formula  space group  system  measured  method  remark  result
Cu2SiSe3  Imm2  -  -  r2SCAN  -  formation energy -0.34 eV per atom
RbCu2TaTe4  Ama2  -  -  r2SCAN+rVV10  -  volume 30.9 Å³ per atom
CsC2AsH6Se2  C2/c  -  -  HSE06  -  theoretical band gap 3.46 eV
La3Cu2In3  Cmcm  -  -  r2SCAN+rVV10  -  density 7.18 g/cm³; energy above competing phases 50 meV/atom; cohesive energy 4.07 eV/atom; states at Fermi level 0.83 per eV per atom
NaIn(SeO4)2  C2/m  (001) surface  -  band alignment in G0W0 (on r2SCAN's bands)  -  ionisation energy by G0W0 at the most stable face 8.39 eV; electron affinity by G0W0 2.65 eV
NbW7  Im-3m  (211) facet  -  r2SCAN  -  surface energy 3.64 J/m²
CaCu6Ge2  P4/mmm  compare: mixture  -  PBEsol  -  volume in PBEsol 14.48 Å³ per atom; formation energy in PBEsol -0.184 eV per atom
LiSc8In23  P4/mmm  -  -  r2SCAN  -  bulk modulus 65 GPa
AgScSeS  R3m  -  -  r2SCAN+rVV10  -  volume 22.0 Å³ per atom
LaGaTe2  R-3m  neutral gallium vacancy  -  r2SCAN  -  change of the net moment by a vacancy 0.00 μB
Lu3Cu3Ga8  Immm  -  -  r2SCAN  -  density 9.05 g/cm³; energy above competing phases 3 meV/atom; cohesive energy 3.85 eV/atom; states at Fermi level 0.30 per eV per atom
shandite-type Pd3Tl2S2  -  (0001) facet  -  r2SCAN  -  adsorption energy of H by r2SCAN 0.11 eV; adsorption energy of S by r2SCAN -0.177 eV; adsorption energy of H less that of S by r2SCAN 0.29 eV
Sr3Ga2O6  P1  -  -  r2SCAN  -  density 4.64 g/cm³; energy above competing phases 32 meV/atom; cohesive energy 5.19 eV/atom
Cu2SiTe2Se  Cmc21  interstitial Ni  -  r2SCAN, against HSE06's band edges  -  defect's acceptor level, above the valence-band top 0.87 eV; defect's deepest level, from the nearer band edge 0.14 eV
ZnTi4N3  P63/mmc  -  -  r2SCANh  -  net magnetic moment 0.00 μB per atom
LaNi4Pt  Cmmm  neutral nickel vacancy  -  r2SCAN  -  change of the net moment by a vacancy -0.48 μB
Fe2(CH4N2S)2(NO)4(S2O3)  P-1  -  -  HSE06  -  theoretical least direct gap 3.33 eV
MgHgSi2As4  I-4  substitutional scandium on the silicon site  -  the study of a defect (r2SCAN, against HSE06's band edges)  -  defect's formation energy in mid-gap, under the growth that favours it 1.86 eV; defect's formation energy in mid-gap on its cheapest site, under the growth that favours it 1.81 eV
NaLi15Ta16O48  P-1  (010) facet  -  r2SCAN  -  surface energy 1.02 J/m²
CuGaSeS  I212121  -  -  r2SCAN  -  shear modulus 35 GPa; Young's modulus 92 GPa
Y7CdIn8Te16  R-3m  (0001) facet  -  r2SCAN  -  surface energy 0.15 J/m²
Ti6ZnSb  Pm-3  -  -  r2SCAN  -  volume 17.0 Å³ per atom
HfNi2Rh  P4/mmm  -  -  r2SCAN  -  volume 13.5 Å³ per atom
211 MAX phase V2AlC  -  -  formation enthalpy -188 kJ/mol (give or take 0.037, at 298 K, from a reaction's equilibrium temperature)  r2SCAN  -  formation energy -0.59 eV per atom
NaSbBr4  C2/c  (010) facet  -  r2SCAN+rVV10  -  ionization potential 6.91 eV
NaTl3Se4  P4/mcc  -  -  HSE06  -  theoretical least direct gap 1.62 eV
Rh5PbSb3  Cmcm  -  -  r2SCAN  -  shear modulus 32 GPa; Young's modulus 88 GPa
Y6Bi17TiO36  P1  -  -  HSE06  -  theoretical least direct gap 1.87 eV
ZrZn2Ga  P4/mmm  (113) facet  -  r2SCAN  -  work function 3.85 eV
Y2ZnSe4  Fd-3m  (100) facet  -  r2SCAN  -  surface energy 0.55 J/m²
CsLiCl2  P4/nmm  -  -  r2SCAN  -  volume 28.5 Å³ per atom
Bi2O2Te  I4/mmm  substitutional phosphorus on the oxygen site  -  a hydrogen-like model (on r2SCAN's band mass)  a hydrogen-like estimate  defect's acceptor level, above the valence-band top 0.00 eV; defect's deepest level, from the nearer band edge 0.00 eV